Calculated properties

monoclinic ordered Zr0.5Ti0.5GeSi [No. 5], (100)-oriented surface, film thickness 4.4 Å | DFT-PBEsol | ionization potential 4.3 eV
orthorhombic ordered Sc0.8In0.2N [No. 71], (010)-oriented surface, film thickness 9.0 Å | DFT-r2SCAN | ionization potential 4.0 eV
wurtzite GaSb, (11-20)-oriented surface, film thickness 4.3 Å | DFT-PBEsol | ionization potential 5.1 eV [expt.: GaSb (F-43m): ionisation energy = 4.76 eV]
rocksalt ClCs [No. 225], (001)-oriented surface, film thickness 10.3 Å | DFT-PBE | ionization potential 5.8 eV [expt.: ClCs (Pm-3m): ionisation energy = 7.71 eV (photoelectric threshold)]
zincblende SZn, (110)-oriented surface, film thickness 3.8 Å | DFT-PBE | ionization potential 6.0 eV [expt.: ionisation energy = 7.5 eV ((110) face, photoemission)]
rhombohedral GaTe [No. 160], 2D sheet, N = 3 layers | PBE+D3(BJ) (remark: doubtful) | ionization potential 4.7 eV [expt.: GaTe (C2/m): ionisation energy = 4.95 eV]
GeCrTe3, Al substituting for Cr in a sheet, 25% Al | DFT-PBEsol | ionization potential 5.0 eV
rhombohedral AlGaO3 [No. 148], (0001)-oriented surface, film thickness 17.9 Å | PBE0@PBE | ionization potential 8.2 eV
AsN, sheet | DFT-PBE | ionization potential 5.1 eV
InP, (110) surface slab, about 8 Å thick, with antimony in place of the outermost phosphorus | DFT-r2SCAN | ionization potential 4.5 eV
monoclinic ZrO2 [P21/c], (001) surface, 8.0 Å film | DFT-PBE | ionization potential 7.1 eV
monoclinic C3GeSi4 [No. 8], (010)-oriented surface, film thickness 8.1 Å | PBE+D3 | ionization potential 4.8 eV
rhombohedral ordered ZnS0.6Se0.4 [No. 160], (11-20)-oriented surface, film thickness 7.7 Å | DFT-PBEsol | ionization potential 6.0 eV
rhombohedral AlO3Y [No. 167], (11-20)-oriented surface, film thickness 5.3 Å | DFT-PBEsol | ionization potential 6.4 eV
CdZnO2 [P3m1], (11-20) surface, 8.4 Å film | DFT-PBEsol | ionization potential 5.8 eV
HfSnO4 [Cmmm], (010) surface, 13.8 Å film | DFT-PBE | ionization potential 7.3 eV
Br6Mg2Sn, neutral tin-on-magnesium antisite defect (SnMg) in a sheet, calculated in a cell of 27 atoms | DFT-PBEsol | ionization potential 6.3 eV
zincblende Si0.5Ge0.5 [No. 216], (110)-oriented surface, H-passivated thin film, t = 5.9 Å | BLYP | ionization potential 4.6 eV
zincblende AsB, (110)-oriented surface, film thickness 10.1 Å | DFT-PBEsol | ionization potential 5.2 eV
alpha-CuInSe2, (110)-oriented surface, film thickness 4.1 Å | HSEsol | ionization potential 5.9 eV [expt.: CuInSe2 (I-42d): ionisation energy = 5.65 eV (single crystal, (011) face, photoelectron spectroscopy)]
CuTaS3 [Pnma], (001) surface, 11.7 Å film | AM05 | ionization potential 5.4 eV
tetragonal BrO2PbSb [No. 107], (100)-oriented surface, film thickness 7.9 Å | DFT-PBE | ionization potential 5.5 eV
trigonal O2Sn [No. 152], (0001)-oriented surface, film thickness 10.4 Å | DFT-HSE06 | ionization potential 8.5 eV [expt.: O2Sn (rutile, P42/mnm): ionisation energy = 8.5 eV]
c-BN, (110)-oriented surface, film thickness 10.2 Å | rSCAN | ionization potential 6.9 eV
monoclinic O6Pb5Sn [No. 6], 2D sheet, 1 layer thick | r2SCAN+rVV10 (remark: doubtful) | ionization potential 4.4 eV
sinoite (N2OSi2), (110)-oriented surface, film thickness 14.1 Å | DFT-PBEsol | ionization potential 6.8 eV
wurtzite CdSe [P63mc], (10-10) surface, 7.5 Å film | HSE06@PBE | ionization potential 6.2 eV [expt.: CdSe (wurtzite, P63mc): ionisation energy = 6.62 eV (photothreshold)]
tellurobismuthite (Bi2Te3), 2D sheet, N = 2 layers | PBEsol+D3(BJ) | ionization potential 5.2 eV [expt.: Bi2Te3 (R-3m): ionisation energy = 5.3 eV (photoemission threshold)]
InGaSTe [Pmn21], (100) surface, 8.2 Å film | DFT (LDA) | ionization potential 5.5 eV
HgTe, (110) film, about 12 Å thick, with Se for the outermost Te | DFT-PBE | ionization potential 5.0 eV
alpha-GeSe [No. 62], 2D sheet, N = 3 layers | DFT-r2SCAN | ionization potential 4.7 eV [expt.: GeSe (orthorhombic (GeS-type, Pnma)): ionisation energy = 5.47 eV (photoemission)]
rhombohedral CGeSiSn [No. 160], (11-20)-oriented surface, film thickness 7.5 Å | DFT-PBE | ionization potential 4.5 eV